{"formula": "Zr5BN4", "sg": "I4/m", "xc": "DFT-r2SCAN", "atomic volume [A^3/atom]": 12.5}
{"formula": "ordered Ba₀.₂₅Sr₀.₇₅TiO₃", "sg": "#107", "xc": "DFT-r2SCAN", "atomic volume [A^3/atom]": 12.2}
{"formula": "Ba2Yb(BO3)2Cl", "sg": "P21/m", "xc": "DFT-r2SCAN", "atomic volume [A^3/atom]": 15.7, "measured": "volume = 15.70 Å³/atom (diffraction)"}
{"formula": "Zn0.875Pt0.125O", "sg": "P63mc", "case": "random alloy", "xc": "DFT-r2SCAN", "remark": "The cell didn't keep the structure that is given, since its atoms moved up to 1.1 Å from their sites, so its values are those of a distorted form", "atomic volume [A^3/atom]": 12.0}
{"formula": "NbMnP", "sg": "#62", "xc": "DFT-r2SCAN", "atomic volume [A^3/atom]": 13.5}
{"formula": "Co₀.₂₃₃Ru₀.₇₆₇Ga", "sg": "#221", "case": "statistically disordered mixed crystal", "xc": "DFT-r2SCAN", "atomic volume [A^3/atom]": 13.1}
{"formula": "Lu₂Ru₀.₇₅Sn₁.₂₅O₇", "sg": "#227", "case": "statistically disordered mixed crystal", "xc": "DFT-r2SCAN", "atomic volume [A^3/atom]": 12.1}
{"formula": "Ba₂CoSi₂O₇", "sg": "#113", "xc": "r2SCAN+U", "atomic volume [A^3/atom]": 15.3, "measured": "volume = 14.85 Å³/atom (293 K, diffraction)"}
{"formula": "Nb₀.₇₅V₀.₂₅As₂", "sg": "#12", "case": "statistically disordered mixed crystal", "xc": "DFT-r2SCAN", "atomic volume [A^3/atom]": 17.7}
{"formula": "CuIn₀.₂₅Al₀.₇₅Te₂", "sg": "#122", "case": "statistically disordered mixed crystal", "xc": "r2SCAN+rVV10", "atomic volume [A^3/atom]": 27.7}
{"formula": "cubic ScB₁₂", "xc": "DFT-r2SCAN", "atomic volume [A^3/atom]": 7.8, "measured": "volume = 7.80 Å³/atom (diffraction)"}
{"formula": "BaZr₀.₇Si₀.₃(PO₄)₂", "sg": "#12", "case": "statistically disordered mixed crystal", "xc": "DFT-r2SCAN", "atomic volume [A^3/atom]": 14.3}